DFT-r2SCAN predicts that ordered CdSe$_{0.25}$S$_{0.5}$Te$_{0.25}$ (Cm, monoclinic) has a volume of 28.6 Å³/atom.

DFT-PBEsol predicts that Sn2Ge2S3Se (Cm) (+1% biaxial strain in the (001) plane) has a volume of 22.7 Å³/atom.

GAM predicts that SrCaRu2P2 (Imma) has a volume of 22.5 Å³/atom.

DFT-r2SCAN gives Ta4AuC2P (P-6m2) a volume of 14.1 Å³/atom.

HSE06+D3(BJ) gives TlGaSSe (R3m) a volume of 24.5 Å³/atom.

DFT-PBEsol predicts that Sn3Si2 (Imm2) (+0.5% uniaxial strain along [010]) has a volume of 28.4 Å³/atom.

DFT-PBEsol gives Ta4AsP3 (Cm) a volume of 15.8 Å³/atom.

DFT (LDA) predicts that hcp gold (-0.5% uniaxial strain along [11-20]) has a volume of 16.8 Å³/atom. In experiments on unstrained Au (P63/mmc), the volume is 17.77 Å³/atom (diffraction).

EAM (force field) gives Mo$_{2}$W$_{7}$ (P-3m1, trigonal) a volume of 15.9 Å³/atom.

OFR2 gives Ti$_{4}$CuZn (P4/mmm, tetragonal) a volume of 15.4 Å³/atom.

DFT (LDA) predicts that VCr$_{3}$ (Fm-3m, cubic) has a volume of 11.2 Å³/atom.

DFT-r2SCAN gives ordered TiRh$_{2}$Si$_{0.5}$Ge$_{0.5}$ (Cmmm, orthorhombic) (+0.75% biaxial strain in the (001) plane) a volume of 14.0 Å³/atom.

DFT-r2SCAN gives Na4Ag2PSb (Amm2) a volume of 23.9 Å³/atom.

MACE-MPA-0 (machine-learned potential) gives YRhAuIn (Pmmm, orthorhombic) (remark: doubtful: it relaxed to a cell whose proportions differ from the given one's by over 8%) a volume of 20.0 Å³/atom.

PET-OMat-S (machine-learned potential) predicts that Ag5Sn (P-62m) (-2% biaxial strain in the (0001) plane) has a volume of 18.5 Å³/atom.

DFT-PBEsol predicts that platinum (Fm-3m, cubic) (+3% uniaxial strain along [111]) has a volume of 15.2 Å³/atom. As measured, unstrained Pt (Fm-3m) has a volume of 15.09 Å³/atom (diffraction).

PET-OMat-S (machine-learned potential) predicts that In$_{4}$BSb$_{5}$ (R3m, rhombohedral) has a volume of 32.8 Å³/atom.

r²SCAN+SOC predicts that Ba$_{2}$AuIn$_{3}$ (Cm, monoclinic) (at 2 GPa) has a volume of 29.5 Å³/atom.

DFT-r2SCAN gives Ag$_{2}$FeSnS$_{4}$ (Fmm2, orthorhombic) a volume of 22.8 Å³/atom. Measurements on Ag2FeSnS4 (I-42m) find a volume of 22.57 Å³/atom (diffraction).

rev-vdW-DF2 predicts that Sn4Ge3Pb2Si (R3m) has a volume of 32.8 Å³/atom.

DFT-r2SCAN gives LaGa$_{2}$Ge$_{2}$ (I4/mmm, tetragonal) a volume of 21.2 Å³/atom.

DFT (LDA) gives In$_{3}$Al$_{2}$P$_{2}$Bi$_{3}$ (R3m, rhombohedral) a volume of 29.7 Å³/atom.

DFT-PBEsol gives ordered PbHf$_{0.5}$Zr$_{0.5}$O$_{3}$ (P1, triclinic) a volume of 14.2 Å³/atom.

DFT-PBEsol gives La$_{3}$O$_{4}$Br (P4/mmm, tetragonal) a volume of 19.4 Å³/atom.